Computed values

* Ba2IrAl in R3m: MACE-MPA-0 (machine-learned potential) lowest Γ-point phonon frequency excluding acoustic modes (imaginary reported as negative) 50.29 1/cm
* tetragonal GdSc2ZnN in P4/mmm, tetragonal: DFT-PBEsol elastic tensor component C12 80.80 GPa, elastic tensor component C13 37.80 GPa, elastic tensor component C33 214.6 GPa, elastic tensor component C44 61.10 GPa, Hill-averaged Poisson ratio 0.232, aggregate compressional wave velocity VP 5.595 km s⁻¹
* hexagonal BaAlBO3F2 in P6_3/m, hexagonal, pressure: 8 GPa: LMBJ (remark: doubtful) hole effective mass (harmonic mean over directions) 4.648 m0
* Heusler CeAg2In: OFR2 (remark: doubtful) atomic volume 22 Å^3/atom; vs lab value: volume 22.45 Å³/atom (diffraction)